DFT results

- trigonal Mg₃S₂Te (P-3m1): WC calculated minimum direct energy gap 0.905 eV
- hexagonal ordered Cd₀.₅Zn₀.₅S₀.₅Se₀.₅ (P6₃mc): HSE06 hybrid DFT calculated minimum direct energy gap 2.244 eV; vs observed: Cd0.5Zn0.5S0.5Se0.5 (wurtzite, P63mc): band gap = 2.43 eV (film, 300 K, optical transmission)